formula & symmetry & functional & remark & result & measured \\
\hline
Fe3CoPdNi & No. 99 & EAM (force field) & doubtful: it relaxed to a cell whose proportions differ from the given one's by over 8% & elastic modulus C44 107.2 GPa & - \\
BaCaZr2O6 & No. 123 & rigid-ion Morse (force field) & - & elastic modulus C44 65.71 GPa & - \\
Co2Ni2SiGe & P3m1 & PET-OMat-S (machine-learned potential) & - & elastic modulus C44 45.38 GPa; VRH Poisson's ratio 0.395; aggregate compressional wave velocity V_P 5.583 km s⁻¹; transverse wave speed c_T in a polycrystalline solid 2.322 km s⁻¹; θ_D from elastic constants 349.4 K & - \\
PbCaSb4O12 & No. 162 & MACE-MPA-0 (machine-learned potential) & - & elastic modulus C44 37.68 GPa & - \\
In4AlBP6 & No. 156 & PET-OMAD-S (machine-learned potential) & - & elastic modulus C44 29.12 GPa; VRH Poisson's ratio 0.327; H_V (empirical estimate) 4.308 GPa; aggregate compressional wave velocity V_P 5.106 km s⁻¹; transverse wave speed c_T in a polycrystalline solid 2.591 km s⁻¹; θ_D from elastic constants 307.5 K & - \\
BaCaSn2O6 & No. 123 & rigid-ion Morse (force field) & - & elastic modulus C44 82.63 GPa; VRH Poisson's ratio 0.259; aggregate compressional wave velocity V_P 6.615 km s⁻¹; transverse wave speed c_T in a polycrystalline solid 3.773 km s⁻¹; θ_D from elastic constants 524.6 K & - \\
CoCu & P-6m2 & EAM (force field) & - & elastic modulus C44 49.48 GPa; VRH Poisson's ratio 0.311; aggregate compressional wave velocity V_P 5.013 km s⁻¹; transverse wave speed c_T in a polycrystalline solid 2.626 km s⁻¹; θ_D from elastic constants 387.5 K & - \\
chalcopyrite cadmium tin diarsenide & - & r2SCAN & - & elastic modulus C44 35.11 GPa; VRH Poisson's ratio 0.299; aggregate compressional wave velocity V_P 4.014 km s⁻¹; transverse wave speed c_T in a polycrystalline solid 2.148 km s⁻¹; θ_D from elastic constants 234.1 K & transverse speed of sound = 2.06 km/s, Debye temperature = 234 K (from data near 4 K, thermal conductivity) \\
face-centered cubic platinum & - & PBE & - & elastic modulus C44 65.92 GPa; VRH Poisson's ratio 0.396; aggregate compressional wave velocity V_P 3.957 km s⁻¹; transverse wave speed c_T in a polycrystalline solid 1.644 km s⁻¹; θ_D from elastic constants 221.5 K & C44 = 76 GPa (fcc), Poisson's ratio = 0.39 (298 K), longitudinal speed of sound = 3.96 km/s (polycrystal, 293 K), transverse speed of sound = 1.67 km/s (polycrystal, 293 K), Debye temperature = 234 K (0 K) \\
InGaAlAs3 & P3m1 & GFN1-xTB (tight binding) & - & elastic modulus C44 12.59 GPa; VRH Poisson's ratio 0.367; H_V (empirical estimate) 2.654 GPa; aggregate compressional wave velocity V_P 4.070 km s⁻¹; transverse wave speed c_T in a polycrystalline solid 1.863 km s⁻¹; θ_D from elastic constants 217.2 K & - \\
YNbSi4 & No. 139 & MACE-MPA-0 (machine-learned potential) & - & elastic modulus C44 73.91 GPa & - \\
Sb2S3 (antimony(III) sulfide) & No. 166 & LDA & - & elastic modulus C44 39.71 GPa; VRH Poisson's ratio 0.232 & - \\
rock-salt titanium mononitride & No. 225 & MS2 & - & elastic modulus C44 169.2 GPa; VRH Poisson's ratio 0.229; aggregate compressional wave velocity V_P 10.35 km s⁻¹; transverse wave speed c_T in a polycrystalline solid 6.141 km s⁻¹; θ_D from elastic constants 956.4 K & C44 = 163 GPa (cubic), Poisson's ratio = 0.22 (ceramic), longitudinal speed of sound = 9.4 km/s (Brillouin scattering), transverse speed of sound = 5.72 km/s (Brillouin scattering), Debye temperature = 650 K \\
MgTa11Si8 & No. 83 & PET-OMat-S (machine-learned potential) & - & elastic modulus C44 123.3 GPa & - \\
1T-tin(IV) selenide & - & MACE-MPA-0+D3(BJ) (machine-learned potential) & - & elastic modulus C44 7.73 GPa; VRH Poisson's ratio 0.254 & - \\
ZrMoN2 & No. 166 & PET-OMat-S (machine-learned potential) & - & elastic modulus C44 185.7 GPa; VRH Poisson's ratio 0.381; aggregate compressional wave velocity V_P 6.902 km s⁻¹; transverse wave speed c_T in a polycrystalline solid 3.030 km s⁻¹; θ_D from elastic constants 457.6 K & - \\
TiTa2NbCo8 & No. 156 & SevenNet-l3i5 (machine-learned potential) & - & elastic modulus C44 39.95 GPa & - \\
BaAg2O2 & No. 164 & PBE & - & elastic modulus C44 20.40 GPa & - \\
Fe6PtNi & No. 123 & SevenNet-0 (machine-learned potential) & doubtful: it relaxed to a cell whose proportions differ from the given one's by over 8% & elastic modulus C44 96.24 GPa; VRH Poisson's ratio 0.419; aggregate compressional wave velocity V_P 5.707 km s⁻¹; transverse wave speed c_T in a polycrystalline solid 2.126 km s⁻¹; θ_D from elastic constants 311.4 K & - \\
L12 NbZn3 & - & WC & - & elastic modulus C44 112.6 GPa; VRH Poisson's ratio 0.251; aggregate compressional wave velocity V_P 5.602 km s⁻¹; transverse wave speed c_T in a polycrystalline solid 3.228 km s⁻¹; θ_D from elastic constants 438.1 K & - \\
B1 hafnium mononitride & - & revPBE & - & elastic modulus C44 113.5 GPa; VRH Poisson's ratio 0.259; aggregate compressional wave velocity V_P 5.841 km s⁻¹; transverse wave speed c_T in a polycrystalline solid 3.332 km s⁻¹; θ_D from elastic constants 483.6 K & C44 = 150 GPa (rock salt), Poisson's ratio = 0.25 (cubic), Debye temperature = 421 K (B1, calorimetric, computed per mole of metal atoms only, low-temperature specific heat) \\
In3P2Sb & P3m1 & PET-OMat-S (machine-learned potential) & - & elastic modulus C44 21.80 GPa & - \\
ZrCoP & No. 189 & SevenNet-l3i5 (machine-learned potential) & - & elastic modulus C44 54.91 GPa; VRH Poisson's ratio 0.395; aggregate compressional wave velocity V_P 5.725 km s⁻¹; transverse wave speed c_T in a polycrystalline solid 2.389 km s⁻¹; θ_D from elastic constants 331.6 K & - \\
In5NAs4 & No. 119 & PET-OMat-S (machine-learned potential) & - & elastic modulus C44 35.34 GPa; VRH Poisson's ratio 0.290; H_V (empirical estimate) 4.112 GPa; aggregate compressional wave velocity V_P 4.056 km s⁻¹; transverse wave speed c_T in a polycrystalline solid 2.207 km s⁻¹; θ_D from elastic constants 246.3 K & - \\
Al2AsP & No. 160 & PET-OMAD-S (machine-learned potential) & - & elastic modulus C44 33.96 GPa & - \\
B2 TaMo & - & PBEsol & - & elastic modulus C44 75.02 GPa; direction-averaged Drude plasma frequency 8.129 eV; direction-averaged ρλ 6.701 10⁻¹⁶ Ω m²; VRH Poisson's ratio 0.336; aggregate compressional wave velocity V_P 5.101 km s⁻¹; transverse wave speed c_T in a polycrystalline solid 2.533 km s⁻¹ & - \\
GdGaO3 (gadolinium orthogallate) & No. 161 & SevenNet-l3i5 (machine-learned potential) & - & elastic modulus C44 57.51 GPa & - \\
Ba3TaPb2O9 & P4/mmm & SevenNet-l3i5 (machine-learned potential) & - & elastic modulus C44 52.63 GPa & - \\
Ti3Mo3Co7 & R3m & EAM (force field) & - & elastic modulus C44 48.69 GPa & - \\
Pb2SeTe & R-3m & SevenNet-0 (machine-learned potential) & - & elastic modulus C44 32.44 GPa; VRH Poisson's ratio 0.287; aggregate compressional wave velocity V_P 2.963 km s⁻¹; transverse wave speed c_T in a polycrystalline solid 1.620 km s⁻¹; θ_D from elastic constants 168.1 K & - \\
WSi3C4 & No. 156 & PET-MAD-S 1.6 (machine-learned potential) & doubtful: the cell is unstable against strain in DFT & elastic modulus C44 103.6 GPa; VRH Poisson's ratio 0.249; aggregate compressional wave velocity V_P 8.170 km s⁻¹; transverse wave speed c_T in a polycrystalline solid 4.720 km s⁻¹; θ_D from elastic constants 703.9 K & - \\
CsSn2AsBr2 & No. 187 & PBEsol & - & elastic modulus C44 19.25 GPa; VRH Poisson's ratio 0.322; aggregate compressional wave velocity V_P 3.008 km s⁻¹; transverse wave speed c_T in a polycrystalline solid 1.540 km s⁻¹; θ_D from elastic constants 161.3 K & - \\